First-principles data

PET-MAD-S 1.6 (machine-learned potential) run on omega-titanium (remark: without LO-TO splitting) finished: maximum zone-center phonon frequency (no LO-TO splitting) = 217 cm⁻¹
PET-OMAD-S (machine-learned potential) run on w-boron nitride (remark: without LO-TO splitting) finished: maximum zone-center phonon frequency (no LO-TO splitting) = 1131 cm⁻¹; vs observed: BN (hexagonal, AA' stacking, P63/mmc): highest zone-centre phonon 1366 cm⁻¹ (Raman spectroscopy)
GFN1-xTB (tight binding) run on NiSi2 (Fm-3m), +2.4% uniaxial strain along [001], other dimensions held (remark: without LO-TO splitting) finished: maximum zone-center phonon frequency (no LO-TO splitting) = 174 cm⁻¹
SevenNet-l3i5 (machine-learned potential) run on Pb3HfTi2O9 (Cmmm) (remark: without LO-TO splitting) finished: maximum zone-center phonon frequency (no LO-TO splitting) = 769 cm⁻¹
GFN1-xTB (tight binding) run on WZ gallium arsenide, (10-10) in-plane biaxial strain of +1% (remark: without LO-TO splitting) finished: maximum zone-center phonon frequency (no LO-TO splitting) = 214 cm⁻¹; vs observed: GaAs (P63mc): highest zone-centre phonon 267 cm⁻¹ (nanostructure, Raman scattering at room temperature)
GGA-PBE run on BiCuSCl2 (Cmcm), ε_[010] = -2%, uniaxial (remark: without LO-TO splitting) finished: maximum zone-center phonon frequency (no LO-TO splitting) = 310 cm⁻¹
MACE-MPA-0 (machine-learned potential) run on Zn5SeTe4 (R3m) (remark: without LO-TO splitting) finished: maximum zone-center phonon frequency (no LO-TO splitting) = 203 cm⁻¹
LDA run on SnSSe, sheet (remark: without LO-TO splitting) finished: maximum zone-center phonon frequency (no LO-TO splitting) = 331 cm⁻¹
GGA-PBE run on AlGaSb2 (P3m1), (11-20) in-plane biaxial strain of -3% (remark: without LO-TO splitting) finished: maximum zone-center phonon frequency (no LO-TO splitting) = 325 cm⁻¹
r²SCAN run on spinel CdY2S4 (Fd-3m), +1% biaxial strain in (001), no Poisson relaxation (remark: without LO-TO splitting) finished: maximum zone-center phonon frequency (no LO-TO splitting) = 326 cm⁻¹
MACE-MPA-0 (machine-learned potential) run on SnNiCo2 (F-43m) (remark: without LO-TO splitting) finished: maximum zone-center phonon frequency (no LO-TO splitting) = 202 cm⁻¹
r²SCAN run on Sr2N (R-3m), +2.4% uniaxial strain along [0001] (remark: without LO-TO splitting) finished: maximum zone-center phonon frequency (no LO-TO splitting) = 366 cm⁻¹